Calculations on Si3Ge2Sn in Imm2 (-2.4% biaxial strain in the (001) plane) with r2SCAN yield a longest distance from Sn to its first shell of neighbours of 2.573 Å and a strain normal to the (001) plane of 1.794 %.
Calculations on monoclinic C₅Si₁₁ in Pm with r2SCAN yield a volume of 14 Å³ per atom.
Calculations on Li2GeTeO6 in R3 (-0.5% biaxial strain in the (11-20) plane) with PBE yield a mean electron effective mass of 0.55 electron masses.
With r2SCAN, we obtain for rhombohedral intermetallic TiW in R-3m a density of states within about 0.2 eV of the Fermi level of 1.400 states/eV per atom and a mean Fermi velocity of 3.867 10⁵ m/s.
Calculations on Ba3ZrTi2O9 in P4/mmm (+1.5% shear strain between [110] and [001]) with rigid-ion Morse (force field) yield an energy relative to the unstrained cell of 1.044 meV/atom and a shear stress of 1.647 GPa.
In the lab, unstrained AlTaO4 (alumotantite, Pbcn) shows a density of 7.47 g/cm³. With PBE, we obtain for tetragonal AlTaO₄ (aluminum tantalum oxide) in I-4m2 (-2% isotropic strain within the (001) plane) a lattice constant a of 3.762 Å, a lattice constant c of 9.818 Å, a density of 6.501 g/cm³, a mean distance to the nearest neighbour of 1.937 Å, a shortest distance from O to its first shell of neighbours of 1.929 Å and a longest distance from O to its first shell of neighbours of 2.028 Å.
With PET-OMAD-S (machine-learned potential), we obtain for Sn3Ge3N8 in R-3m a shear modulus (Hill average) of 132.4 GPa, a Young's modulus (Hill average) of 324.7 GPa, an elastic constant C11 of 391.4 GPa, an elastic constant C12 of 119.5 GPa, an elastic constant C13 of 81.87 GPa and an elastic constant C33 of 432.5 GPa.
Calculations on orthorhombic Pb₃ZrTi₂O₉ (lead zirconium titanium oxide) in Pmm2 with RPBE (remark: doubtful: it includes the strain energy of another functional's geometry) yield a formation energy of -2.2 eV per atom.
With PBEsol, we obtain for tetragonal Ba₂ZrTiO₆ (barium zirconium titanium oxide) in P4mm (+1.5% isotropic strain within the (001) plane) a lattice constant a of 5.820 Å, a lattice constant c of 4.122 Å, a density of 6.062 g/cm³, a mean distance to the nearest neighbour of 2.145 Å, a shortest distance from Zr to its first shell of neighbours of 2.049 Å and a longest distance from Zr to its first shell of neighbours of 2.122 Å.
With PBE+U, we obtain for monoclinic Sr₃YVO₆ (strontium yttrium vanadium oxide) in C2/c a volume of 15 Å³ per atom.
Calculations on wurtzite SnC in P6₃mc with GW (G₀W₀@PBEsol) yield a calculated band gap of 1.3 eV.
Measurements on unstrained FeB (Pnma) find an ordered moment of 1.1 μB (for Fe, 4 K, magnetisation). With PBE, we obtain for β-FeB in Pnma (+2.4% isotropic strain within the (100) plane) a density of states within about 0.2 eV of the Fermi level of 0.861 states/eV per atom, a spin polarisation near the Fermi level of -72.20 %, a largest spin moment on one atom of 1.202 μB, an energy relative to the unstrained cell of 11.47 meV/atom and a mean in-plane stress, positive in tension of 9.420 GPa.
With HSE06@PBE, we obtain for monoclinic Hf₃ZrSe₈ (hafnium zirconium selenide) in C2/m (P-3m1-type ordering) a calculated band gap of 1.2 eV.
With PBE, we obtain for cubic intermetallic Hg₂AuBi in F-43m (remark: doubtful: the k-mesh, or the interpolation on it, may be too coarse) a density of states within about 0.2 eV of the Fermi level of 0.547 states/eV per atom and a mean Fermi velocity of 7.703 10⁵ m/s.
Calculations on In2Al3P5 in Imm2 (-2% biaxial strain in the (100) plane) with PBEsol yield an energy relative to the unstrained cell of 8.686 meV/atom and a mean in-plane stress, positive in tension of -3.147 GPa.
Calculations on Li2H6SeSO10 in P1 with PBEsol (remark: doubtful) yield a mean electron effective mass of 0.89 electron masses.
With PBE+D3(BJ)-ATM, we obtain for orthorhombic VS (vanadium sulfide) in Cmcm (same cell size and shape as VSe) a net magnetic moment of 0.0 μB per atom.
With PBEsol, we obtain for tetragonal Sr₂Mg₃As₂O₂ in I4/mmm a mean electron effective mass of 0.29 electron masses.
Calculations on alpha-GaAsO₄ (+1.6% biaxial (10-10) strain at constant perpendicular cell length) with PBEsol yield a mean distance to the nearest neighbour of 1.730 Å, a shortest distance from O to its first shell of neighbours of 1.707 Å and a longest distance from O to its first shell of neighbours of 1.845 Å.
In experiments on unstrained GaN (P63mc), the volume is 11.52 Å³/atom (diffraction). Calculations on wurtzite GaN (uniaxial strain ∥ [1-100]: -2%) with Stillinger-Weber (force field) yield a volume of 11 Å³ per atom.
With PBEsol, we obtain for an isolated sheet of WTe₂ (tungsten telluride) (uniaxial strain of -0.8% in the sheet plane, transverse to the shortest primitive vector) an ionization potential of 4.7 eV.
Experimentally, LuTaO4 (P2/c) has a volume of 11.92 Å³/atom (diffraction). With WC, we obtain for M-type LuTaO₄ in C2/c a volume of 12 Å³ per atom.
With SevenNet-l3i5+D3(BJ) (machine-learned potential), we obtain for orthorhombic HfSn₂SiO₈ in Cmm2 (uniaxial strain ∥ [010]: -2.25%) an energy relative to the unstrained cell of 8.263 meV/atom and a uniaxial stress, positive in tension of -10.74 GPa.
With PBE+D3, we obtain for cubic Ag₆AsPO₈ in P23 (under 16 GPa) a volume of 13 Å³ per atom.